Simulation summary

crystal, symmetry, case, measured, method, remark, result
Pd2Au3In2Ge3, #10, lattice fixed to that of Pd2Au3In2Sn3, -, DFT-PBE, -, theoretical Eg 0.0 eV
zinc-blende ScN, -, -, ScN (Fm-3m): band gap = 0.9 eV, HSEsol, -, theoretical Eg 3.6 eV
InAl2As2Sb, Imm2, -1% uniaxial strain along [001], -, r2SCAN+D3(BJ), -, theoretical Eg 0.9 eV
MgCdGe2P4, #82, "under biaxial strain of +2.4% in the (001) plane, other dimensions fixed", -, HSE06@PBE, -, theoretical Eg 1.8 eV
PbSnZr2O6, #123, -, -, DFT-PBE, doubtful, mh* (harmonic average over directions) 0.436 m₀
Al4Ga3As7, R3m, -, -, MACE-MPA-0 (machine-learned potential), -, lowest q = 0 optical phonon frequency ν_opt (minus sign if imaginary) 35.67 cm⁻¹
ordered W0.5Mo0.5, #65, -, -, AM05, -, volume 16 Å^3/atom
monoclinic HfO2, P21/c, +1.5% uniaxial strain along [100], unstrained HfO2 (P21/c): volume = 11.53 Å³/atom (diffraction), SevenNet-l3i5 (machine-learned potential), -, volume 12 Å^3/atom
GaSi11, #8, -, -, DFT-PBEsol, doubtful, average DOS within approximately ±0.4 eV of the Fermi level 0.311 states/eV per atom
HfTaN2, #5, -, -, DFT (r2SCAN), -, ΔHf -1.5 eV/atom
BaPbSn2O6, #25, -, -, DFT (r2SCAN), -, theoretical direct band gap 2.482 eV
ordered WS1.75Se0.25, #156, -2% uniaxial deformation along [11-20], -, rev-vdW-DF2, -, length of lattice vector a 3.180 Å; c-axis lattice parameter 25.05 Å; ρ 7.961 g/cm^3; average nearest-neighbor distance ⟨dNN⟩ 2.418 Å; minimum first-shell distance around S 2.403 Å; longest S bond length in the first coordination shell 2.425 Å
CsKNO8I, I-4m2, -, -, DFT-PBE, -, length of lattice vector a 5.835 Å; c-axis lattice parameter 13.78 Å; ρ 3.121 g/cm^3; average nearest-neighbor distance ⟨dNN⟩ 1.818 Å
NbW3Se8, Pmm2, -2% biaxial strain in the (010) plane, -, PBE+D3(BJ), -, volume 19 Å^3/atom
Cs2SnBrClI4, #107, -, -, DFT-PBEsol, -, volume 40 Å^3/atom
Sb2GaP2As, P3m1, on the lattice of In2GaP2As, -, DFT-PBEsol, -, average DOS within approximately ±0.2 eV of the Fermi level 0.429 states/eV per atom
SrSnBr4, P4/nmm, -, -, r2SCAN+D3(BJ), -, ρ 4.642 g/cm^3; average nearest-neighbor distance ⟨dNN⟩ 2.941 Å; length of lattice vector a 5.609 Å; c-axis lattice parameter 11.96 Å; average distance from the Sn site to its 5 nearest neighbors 2.855 Å
YAgOSe, R3m, -, -, DFT-PBE, doubtful: it includes the strain energy of another functional's geometry, ΔHf -1.6 eV/atom
TiGeO4, #115, under an applied pressure of 4 GPa, -, DFT-PBE, -, volume change -3.523 %
TiMo, #65, "uniaxial ε_[010] = +1%, ε⊥ = 0", -, DFT (LDA), without LO-TO splitting, maximum zone-center phonon frequency (no LO-TO splitting) 239 cm⁻¹
ordered Sc0.5Ga0.5N, #115, +3% uniaxial deformation along [100], -, PET-OMat-S (machine-learned potential), -, volume 13 Å^3/atom
AuAgSn8, #21, (001) plane strained biaxially by -1.5%, -, SevenNet-l3i5 (machine-learned potential), -, "energy relative to the unstrained structure 2.039 meV/atom; average in-plane normal stress (+ tensile, − compressive) -0.832 GPa"
MoSiC2, #186, +2% uniaxial deformation along [0001], -, DFT-PBE, -, average DOS within approximately ±0.2 eV of the Fermi level 0.445 states/eV per atom
SrBaTi2O6, P4/mmm, -, -, MACE-MPA-0 (machine-learned potential), -, ΔHf -3.3 eV/atom